When 3R-CuInO2 (-0.5% [1-100] uniaxial strain) is calculated with DFT (LDA), the volume per atom is 13.4 A^3/atom. When unstrained CuInO2 (R-3m) is measured, the volume is 13.60 Å³/atom (diffraction). We ran HSE06+D3(BJ) on C6H3I2NO3 (space group P-1) and found that its theoretical VBM–CBM gap is 2.67 eV.